DFT results

NaCaTeI (R3m) / WC / calculated smallest direct gap: 2.565 eV
hafnium dioxide (HfO2) (P4_2/nmc), +3.6% shear deformation between [001] and [110] / TPSS / calculated smallest direct gap: 4.813 eV [experiment: unstrained HfO2 (monoclinic, P21/c): smallest direct gap = 5.61 eV (powder, 300 K, diffuse reflectance)]
Sn7STe6 (R-3m) / HSE06 (remark: doubtful: the gap is so narrow that the bands may be crossed or inverted) / calculated smallest direct gap: 0.155 eV
MgSc2GeO6 (R-3) / evGW@r2SCAN / calculated smallest direct gap: 8.200 eV
Ag2HgCl2Br2 (C2), +2.25% shear deformation between [001] and [010] / HSE06 / calculated smallest direct gap: 2.553 eV
Tl2CdGeS4 (I-42m) / GW (G0W0 from HSE06) / calculated smallest direct gap: 2.049 eV
CaPtAs2O8 (C2/m), -1% biaxial strain in the (001) plane / HSE06 / calculated smallest direct gap: 3.575 eV / elastic strain energy: 1.170 meV atom⁻¹ / ⟨σ∥⟩ (tension positive): -1.406 GPa
LiLuC2O6 (R-3), under uniaxial strain of +0.8% in the [0001] direction / HSE06 / calculated smallest direct gap: 7.098 eV